When Zr2TaSe4Te2 in C2/m is calculated with rVV10, the density is 6.376 g/cm³, the mean distance to the nearest neighbour is 2.713 Å, the lattice constant a is 14.42 Å, the lattice constant b is 3.776 Å, the lattice constant c is 9.447 Å and the β of the conventional cell is 108.9 °.

We ran DFT (PBEsol) on Nb3VC2N2 in No. 166 and found that its energy of formation is -0.87 eV/atom.

When MgPb4S5 in R3m is calculated with DFT-LDA, the energy of formation is -0.60 eV/atom.

As measured, GaN (hexagonal, P63mc) at ambient pressure has a static permittivity of 9 (298 K). We ran DFT (PBEsol) on GaN in No. 160 (2.5 GPa) and found that its static permittivity is 10.3.

When VIr2Zn in No. 123 is calculated with DFT (PBEsol), the bulk modulus is 252 GPa.

We ran DFT (PBEsol) on LiYAuTl in No. 216 and found that its bulk modulus is 80 GPa.

When Hg2GeSiSb4 in No. 82 is calculated with r2SCAN0, the volume is 30.2 Å³/atom.

We ran MS1 on LuInB2O6 in R-3 and found that its mean electron mass is 0.55 m_e.

We ran DFT-LDA on RuNiPt2 in No. 225 and found that its net moment is 0.39 μB/atom.

We ran DFT (PBEsol) on CaRuCoAs2 in I-4m2 and found that its phonon-limited resistivity at 300 K is 49.8 μΩ cm.

We ran DFT (PBEsol) on RhPt3 in No. 47 and found that its bulk modulus is 292 GPa.

We ran HSE06 hybrid DFT on Ta2VMo2 in No. 166 and found that its bulk modulus is 232 GPa.

We ran GFN1-xTB (tight binding) on CaPd7 in No. 225 and found that its shear modulus (Hill average) is 37.05 GPa, its Young's modulus (Hill average) is 102.1 GPa, its elastic constant C11 is 167.4 GPa, its elastic constant C12 is 126.2 GPa, its elastic constant C44 is 54.88 GPa and its Poisson's ratio (Hill average) is 0.378.

We ran DFT-LDA on TaWSe3Te in P3m1 and found that its volume is 21.4 Å³/atom.

We ran r2SCAN meta-GGA on SbAlO2S in No. 99 and found that its hole mass (harmonic mean over directions) is 0.475 m_e.

We ran HSE06 hybrid DFT on AgCuAl2 in No. 186 (in the unit cell of IrCuAl2) and found that its density of states within about 0.2 eV of the Fermi level is 0.194 states/eV per atom.

When Cd2Hg2STe3 in No. 156 is calculated with r2SCAN meta-GGA, the energy of formation is -0.37 eV/atom.

We ran rVV10 on Li2TeI3Br3 in Cm and found that its hole mass (harmonic mean over directions) is 0.888 m_e, its shear modulus (Hill average) is 7.20 GPa, its Young's modulus (Hill average) is 18.66 GPa, its highest zone-centre vibration of the computed cell is 257.1 cm⁻¹, its energy of mixing from Li2TeI6 and Li2TeBr6 in the P-31m structure is 7.349 meV/atom and its Poisson's ratio (Hill average) is 0.296.

When Ba3SeTe2 in No. 164 is calculated with r2SCAN meta-GGA, the volume is 41.5 Å³/atom.

Experiment gives unstrained ZnIn2S4 (R3m) a band gap of 2.86 eV (single crystal, optical absorption at room temperature). We ran HSE06+D3 on rhombohedral ZnIn2S4 in No. 160 (+0.5% biaxial strain parallel to (0001)) and found that its calculated smallest direct gap is 1.249 eV.

When NbRh2Al3 in No. 123 is calculated with r2SCAN meta-GGA, the density of states within about 0.4 eV of the Fermi level is 0.354 states/eV per atom and the highest zone-centre vibration of the computed cell is 402.8 cm⁻¹.

We ran PET-MAD-S 1.6 (machine-learned potential) on Pt4Si in No. 87 and found that its elastic constant C11 is 257.0 GPa, its elastic constant C12 is 192.4 GPa, its elastic constant C13 is 116.8 GPa, its elastic constant C33 is 182.7 GPa and its elastic constant C44 is 27.76 GPa.

When HfZr3F8 in No. 160 is calculated with rVV10, the bulk modulus is 57 GPa.

We ran HSE06 hybrid DFT on NaLi2S9 in Imm2 and found that its density of states within about 0.4 eV of the Fermi level is 0.134 states/eV per atom.